Calculated properties

Compound; Space group; System; Theory; Remark; Result; experimental value
Sb4O5Cl2; P21/c; -; r²SCAN+rVV10; -; B0 38 GPa; -
NaScSi; P4/nmm; -; DFT-HSE06; -; calculated smallest direct gap 1.01 eV; -
La2Si2As2P3H; P21; -; DFT-r2SCAN; -; calculated energy gap 0.56 eV; -
trifluorosulfonium tetrafluoroborate; I-42m; -; HSE06+D3; -; net magnetic moment μ 0.00 μ_B/atom; -
silica; Ia-3; -; a learned potential, harmonic, on a structure that the potential relaxed and DFT didn't; -; "frequency of the softest zone-centre optic mode with a machine-learning interatomic potential (negative when imaginary) 95 cm^-1; MLIP highest zone-center phonon frequency without the non-analytical correction 1285 cm^-1; lowest phonon frequency at cell-doubling wavevectors from a machine-learning potential (negative if imaginary) 33 cm^-1; largest imaginary phonon frequency from a machine-learning potential (given as negative, 0 if none) 0 cm^-1; maximum phonon frequency (machine-learning potential) 1315 cm^-1; average vibrational frequency calculated with a machine-learned force field 575 cm^-1"; SiO2 (P42/mnm): highest zone-centre phonon 966.2 cm⁻¹ (Raman)
Ga4ZnON4; R3m; temperature: 300, grain: 20; DFT-PBEsol; -; κ_lat,c (300 K, BTE, PBEsol) 48.45 W/m·K; -
Hf2CaO5; P21/c; -; DFT-HSE06; -; volume per atom 11.1 A^3/atom; -
MoB2S4; R3m; temperature: 300; r²SCAN+rVV10; -; "4-phonon to total scattering rate ratio for heat-carrying modes (phonon BTE, r2SCAN, 300 K) 2.0 %; Λ at κ_cum/κL = 0.5 (r2SCAN phonon BTE, 300 K) 165.2 nm"; -
HfO2; I41/amd; temperature: 300, grain: 20; Boltzmann equation in PET-MAD, on a structure that the potential relaxed and DFT didn't; -; average lattice thermal conductivity at room temperature for a grain size of 20 nm (BTE, machine-learning potential) 6.17 W/m·K; -
Cu3NaS8; R-3; -; DFT-r2SCAN; -; formation enthalpy -0.26 eV per atom; -
Ti4ScC4O; P4/nmm; -; DFT-r2SCAN; -; net magnetic moment μ 0.00 μ_B/atom; -
europium monoxide; Fm-3m; -; DFT-r2SCAN; -; net magnetic moment μ 3.49 μ_B/atom; saturation moment per atom 3.4 μB (rock-salt)
Sb2Te; P-3m1; (12-31) surface; r²SCAN+rVV10; -; WF 4.51 eV; -
Cu3Ta; P4/mmm; -; DFT-PBEsol; -; net magnetic moment μ 0.00 μ_B/atom; -
aluminum titanate; Pnnm; -; DFT-HSE06; -; calculated energy gap 5.67 eV; -
ordered GaSb0.8P0.2; I-4; -; DFT-r2SCAN; -; formation enthalpy -0.27 eV per atom; -
rutile tin dioxide; P42/mnm; -; r²SCAN for the defects, against the other code's G0W0 band edges; -; "p-type pinning level above the G0W0 valence band edge 1.01 eV; n-type dopability limit EC − EF (EC from one-shot GW) -2.48 eV"; -
RbBaSb; F-43m; -; DFT-r2SCAN; -; calculated energy gap 2.04 eV; -
TaCaS3; Pnma; -; DFT-r2SCAN; -; volume per atom 19.9 A^3/atom; -
Zn2Mg3Ba; P6/mmm; (21-31) surface; DFT-r2SCAN; perhaps lowered by a distortion; specific surface energy 0.72 J/m^2; -
CdAgSCl; P4/mmm; (2 1 1) surface; DFT-r2SCAN; perhaps lowered by a distortion; specific surface energy 0.28 J/m^2; -
TaTiO4; Pmn21; (0 1 1) surface; DFT-r2SCAN; -; specific surface energy 0.93 J/m^2; -
AlGaZnGeN4; Pc; -; DFT-HSE06; -; formation enthalpy -0.65 eV per atom; -
TaNb2O3; P4/mmm; -; DFT-r2SCAN; -; electrical resistivity of a square nanowire 8 nm wide at room temperature (r2SCAN) 34.4 micro-ohm cm; -